{"formula": "tetragonal Nb5Te4", "sg": "#87", "case": "+1% biaxial strain parallel to (001), zero out-of-plane strain", "xc": "r²SCAN", "mean distance to the nearest neighbour [Å]": 2.827, "shortest distance from Nb to its first shell of neighbours [Å]": 2.811, "longest distance from Nb to its first shell of neighbours [Å]": 3.037}
{"formula": "monoclinic In2Se", "sg": "#12", "case": "(100)-plane biaxial strain: +2.4%", "xc": "GGA-PBEsol", "longest distance from Se to its first shell of neighbours [Å]": 2.933, "strain normal to the (100) plane [%]": -2.765}
{"formula": "C15 ScAl2", "sg": "Fd-3m", "case": "on the lattice of UAl2", "xc": "PBEsol+SOC", "density of states within about 0.2 eV of the Fermi level [states/eV per atom]": 0.641}
{"formula": "enargite-type Cu3PSe4", "xc": "r²SCAN", "volume [Å³ per atom]": 20, "observed": "volume = 20.45 Å³/atom (diffraction)"}
{"formula": "hexagonal In2SbAs", "sg": "#187", "case": "pressure: 4 GPa", "xc": "HSE", "density of states within about 0.4 eV of the Fermi level [states/eV per atom]": 0.323}
{"formula": "monoclinic TaBiPb2O6", "sg": "#12", "case": "(100)-plane biaxial strain: -3%", "xc": "MACE-MPA-0 (machine-learned potential)", "energy relative to the unstrained cell [meV/atom]": 20.28, "mean in-plane stress, positive in tension [GPa]": -7.201}
{"formula": "In3AlP2Sb2", "sg": "Amm2", "case": "+2% uniaxial strain along [100], other dimensions held", "xc": "r²SCAN", "theoretical band gap [eV]": 0.2}
{"formula": "trigonal In2B4PSb5", "sg": "#156", "xc": "r2SCAN+rVV10", "density of states within about 0.4 eV of the Fermi level [states/eV per atom]": 0.311}
{"formula": "trigonal BiCaPO6", "sg": "#149", "xc": "SevenNet-0 (machine-learned potential)", "elastic constant C44 [GPa]": 37.75, "Poisson's ratio (Hill average)": 0.317, "longitudinal speed of sound in a polycrystal [km/s]": 5.563, "transverse speed of sound in a polycrystal [km/s]": 2.879, "elastic Debye temperature [K]": 409.7}
{"formula": "Hf3Zr3RuBi2", "sg": "P-62m", "xc": "r²SCAN", "density [g/cm³]": 11.05, "mean distance to the nearest neighbour [Å]": 2.867, "lattice constant a [Å]": 7.926, "lattice constant c [Å]": 3.668, "mean distance from the Ru site to its 6 nearest neighbours [Å]": 2.644}
{"formula": "tetragonal TaGe2", "sg": "#129", "xc": "PET-OMat-S (machine-learned potential)", "elastic Debye temperature [K]": 332.2}
{"formula": "KIBr6", "sg": "P-1", "xc": "r²SCAN", "lattice constant a [Å]": 5.429, "lattice constant b [Å]": 7.370, "lattice constant c [Å]": 8.222, "density [g/cm³]": 3.547, "mean distance to the nearest neighbour [Å]": 2.700}